Computed values

LiMg2Pt (Fm-3m), -1% biaxial strain in the (001) plane by DFT (PBE) → lowest zone-centre optic mode frequency (negative when imaginary) 160.6 cm-1
MnTe (P63/mmc), at 1 GPa by DFT (PBE) (remark: doubtful) → DOS near E_F (about ±0.2 eV) 0.385 states/eV per atom
Ti2V2Mn2FeCo (P4mm), +2% uniaxial strain along [001] by DFT (PBEsol) → unit-cell parameter a 4.052 angstrom, unit-cell parameter c 5.883 angstrom, mass density 7.261 g/cm³, average nearest-neighbor distance 2.476 angstrom, shortest Co–neighbor distance in the first coordination shell 2.500 angstrom, longest Co bond length in the first coordination shell 3.065 angstrom
ordered NiGe0.125Si0.875 (Cm) by DFT (PBEsol) → formation energy per atom -0.6 eV/atom
Pt2Al3 (P-3m1) by EAM (force field) (remark: without LO-TO splitting) → top zone-centre optical mode 313 cm-1
TiSnS4 (P-3m1), -1.2% biaxial strain in the (0001) plane by PBE+D3(BJ) → calculated minimum direct energy gap 0.544 eV
ordered Sn0.25Si0.75C (P-43m), +0.5% biaxial strain in the (111) plane by DFT (PBEsol) (remark: without LO-TO splitting) → top zone-centre optical mode 775 cm-1
Li4Au2GaPb (R3m), -3% biaxial strain in the (10-10) plane, other dimensions held by DFT (PBE) → calculated energy gap 0.0 eV
Mn2AlSb (P21) by PET-OMat-S (machine-learned potential) → VRH shear modulus G 42.01 GPa, VRH-averaged elastic modulus E 111.7 GPa, ν (Hill average) 0.330, polycrystalline P-wave velocity 4.901 km/s, polycrystalline transverse sound velocity 2.471 km/s, elastic Debye temperature θ_D 330.1 K
LiC (Immm) by PBEsol+D3(BJ) → effective mass of electrons 0.52 m_0
PbZnI4 (R-3m) by DFT-LDA (remark: without LO-TO splitting) → top zone-centre optical mode 160 cm-1
alpha-Zn3P2 by HSEsol → calculated energy gap 1.1 eV; vs experiment: band gap 1.5 eV
wurtzite CdS by DFT (PBE) → mass density 4.632 g/cm³, average nearest-neighbor distance 2.561 angstrom, unit-cell parameter a 4.188 angstrom, unit-cell parameter c 6.817 angstrom, average nearest-neighbor distance at the 4-coordinate S site 2.562 angstrom; vs experiment: density 4.82 g/cm³ (greenockite, hexagonal), a = 4.135, c = 6.749 Å (wurtzite, 298 K)
V2S5 (Cmmm), at 1 GPa by DFT (PBE) → longest S bond length in the first coordination shell 2.419 angstrom, volume change -1.350 %
SnPbO3 (Pm-3m) by DFT-LDA (remark: doubtful) → DOS near E_F (about ±0.2 eV) 0.126 states/eV per atom
2H-AlP by vdW-DF-C09 → lowest zone-centre optic mode frequency (negative when imaginary) 94.92 cm-1
Bi2Te3-type In2Te3 by PBE+D3(BJ) → atomic volume 30 Å^3/atom; vs experiment: In2Te3 (F-43m): volume 35.18 Å³/atom (diffraction)
CrTaS2Se2 (P3m1) by rev-vdW-DF2 → DOS near E_F (about ±0.2 eV) 0.512 states/eV per atom
Cd4MnS5 (R3m), -1% biaxial strain in the (0001) plane by DFT-LDA → unit-cell parameter a 3.997 angstrom, unit-cell parameter c 49.72 angstrom, mass density 4.814 g/cm³, average nearest-neighbor distance 2.442 angstrom, shortest S–neighbor distance in the first coordination shell 2.326 angstrom, longest S bond length in the first coordination shell 2.494 angstrom
WReTe4 (P-6m2) by rev-vdW-DF2 → mass density 9.500 g/cm³, average nearest-neighbor distance 2.720 angstrom, unit-cell parameter a 3.594 angstrom, unit-cell parameter c 13.76 angstrom, average nearest-neighbor distance at the 3-coordinate Te site 2.720 angstrom
ScTaO4 (P-4m2), on the lattice of YTaO4 by HSEsol → calculated minimum direct energy gap 4.132 eV
In2B2PBi3 (Pmm2) by PET-MAD-S 1.6 (machine-learned potential) (remark: doubtful: it relaxed to a cell whose proportions differ from the given one's by over 8%; without LO-TO splitting) → top zone-centre optical mode 720 cm-1
TiCo2Ni (P4/mmm), +1.6% biaxial strain in the (100) plane by DFT-LDA → DOS near E_F (about ±0.2 eV) 1.048 states/eV per atom, Fermi-surface average of v_F 2.255 10⁵ m/s, degree of spin polarisation around E_F -38.47 %, maximum spin magnetic moment on a single atom 0.808 μ_B
W5Ge3 (P63/mcm), +1% biaxial strain in the (10-10) plane by SevenNet-0 (machine-learned potential) → E_strained − E_unstrained 0.223 meV/atom, average in-plane normal stress (+ tensile, − compressive) 1.710 GPa